Calculated properties

Calculations on 1T-NbTe2 (P-3m1) with PBEsol, harmonic yield a lowest Γ-point optical phonon frequency (PBEsol, negative if imaginary) of 111 cm^-1, an ω_max(Γ) (PBEsol, no NAC) of 260 cm^-1, a PBEsol-calculated frequency of the lowest-lying cell-doubling phonon (negative for an unstable mode) of 29 cm^-1, a most negative phonon frequency (PBEsol, 0 if no imaginary modes) of -56 cm^-1 and a PBEsol highest phonon frequency ω_max of 260 cm^-1. As measured, NbTe2 (monoclinic distorted 1T, C2/m) has a highest zone-centre phonon of 254.1 cm⁻¹ (Raman spectroscopy).